Calculated properties

[HSEsol] vacancy-ordered double perovskite Cs2HfBr6: calculated band gap = 4.4 eV
[r2SCAN] Ba2SbTe (P21/c, #14): calculated band gap = 0.8 eV
[PBE0] SrMgHf2O6 (R3, #146): calculated band gap = 7.3 eV
[r2SCAN+U+rVV10] Mn2Pt5O12 (P-1, #2): calculated band gap = 1.4 eV
[DD-r2SCANH with spin-orbit coupling] Tl3B3S10 (P-1, #2): calculated band gap = 3.0 eV
[r2SCAN] BeGeN2 (Pca21, #29): calculated band gap = 4.1 eV; vs observed: BeGeN2 (Pmc21): band gap 4.9 eV (powder, diffuse reflectance)
[HSE06] MgSiTe3 (C2/m, #12): calculated band gap = 1.6 eV
[vdW-DF-cx] YOI (P4/nmm, #129): calculated band gap = 3.4 eV
[PBE] GdZn2 (Imma, #74): calculated band gap = 0.0 eV
[r2SCAN] ZrFe4Al (F-43m, #216): calculated band gap = 0.0 eV
[HSE06] InAlSb2 (P-4m2): calculated band gap = 1.2 eV
[HSE06] VOF (P213, #198): calculated band gap = 1.8 eV
[r2SCAN] ZrCoOsGa (F-43m): calculated band gap = 0.0 eV
[HSE06] Na4Ba3Bi4 (Immm, #71): calculated band gap = 0.0 eV
[r2SCAN] LaCoN (P63/mmc, #194): calculated band gap = 0.0 eV
[HSE06 with spin-orbit coupling] Y4CO2Se2 (R-3m, #166): calculated band gap = 1.2 eV